Simulation summary

* Cd4SSeTe2 (P3m1), P3m1 atomic arrangement with 40% mixed pairs: PBE energy relative to the P3m1 order with 20% unlike pairs 2.204 meV/atom
* Zr<sub>3</sub>SnO<sub>8</sub> (Pm-3m): HSE06 calculated smallest direct gap 1.971 eV
* In<sub>4</sub>SiGe<sub>3</sub>O<sub>14</sub> (R-3m): PET-OMat-S (machine-learned potential) volume 10.7 Å³/atom
* PbSrRu2O6 (Fm-3m): MACE-MPA-0 (machine-learned potential) (remark: without LO-TO splitting) highest zone-center phonon 644 cm-1
* AuAlSe2 (P3m1): PBE density of states within about 0.2 eV of the Fermi level 0.180 states/eV per atom, mean Fermi velocity 3.395 10⁵ m/s
* MgSnN<sub>2</sub> (magnesium tin nitride) (P3m1), under biaxial strain of -3% in the (0001) plane: PBE+D3(BJ) calculated band gap 0.00 eV [experiment: unstrained MgSnN2 (alloy, Fm-3m): band gap 2.3 eV]
* HfTiO<sub>4</sub> (hafnium titanate) (I-4m2), pressurized to 3 GPa: PBEsol lattice constant a 3.866 Å, lattice constant c 9.933 Å, density 6.496 g/cm³, mean distance to the nearest neighbour 1.968 Å, shortest distance from Ti to its first shell of neighbours 1.958 Å, longest distance from Ti to its first shell of neighbours 1.966 Å [experiment: HfTiO4 (Pbcn) at ambient pressure: density 7.21 g/cm³]
* Ti<sub>4</sub>VN<sub>5</sub> (R-3m), under biaxial strain of +2.25% in the (11-20) plane: LDA calculated band gap 0.00 eV
* RuW<sub>2</sub>NbO<sub>8</sub> (Cmmm), uniaxial [001] strain of +4.5%, laterally clamped: LAK (remark: doubtful) density of states within about 0.4 eV of the Fermi level 0.342 states/eV per atom
* TaO2F (P4/mmm), +1.5% uniaxial strain along [110]: PET-OMAD-S (machine-learned potential) volume 15.2 Å³/atom
* Cd<sub>5</sub>S<sub>2</sub>Se<sub>2</sub>Te (R-3m): PBEsol density 6.813 g/cm³, mean distance to the nearest neighbour 2.778 Å, lattice constant a 3.953 Å, lattice constant c 49.26 Å, mean distance from the Cd site to its 6 nearest neighbours 2.814 Å
* GaBP2 (R3m), +1% biaxial strain in the (0001) plane: PET-OMAD-S (machine-learned potential) lowest optical phonon at the zone centre (negative if imaginary) 115.6 cm⁻¹
* CsKAu<sub>2</sub> (P4/mmm): PBE density 6.413 g/cm³, mean distance to the nearest neighbour 3.542 Å, lattice constant a 4.231 Å, lattice constant c 8.187 Å, mean distance from the K site to its 8 nearest neighbours 3.453 Å
* Sn<sub>3</sub>SSe<sub>5</sub>, isolated sheet: revPBE (remark: doubtful) electron effective mass 0.35 m_e
* TiVGe4 (F222): PET-OMAD-S (machine-learned potential) lowest optical phonon at the zone centre (negative if imaginary) 102.3 cm⁻¹
* α-quartz silicon dioxide, uniaxial strain ∥ [0001]: +1%: PBE lowest optical phonon at the zone centre (negative if imaginary) 113.9 cm⁻¹, mean electronic relative permittivity 2.410, long-wavelength refractive index (mean over directions) 1.553, birefringence (extraordinary less ordinary index) 0.013 [experiment: unstrained SiO2 (quartz (amethyst), P3121): size of the birefringence 0.009 (single crystal); unstrained SiO2 (quartz, P3121): refractive index 1.55 (rounded); unstrained SiO2 (α-quartz, P3121): electronic permittivity 2.4]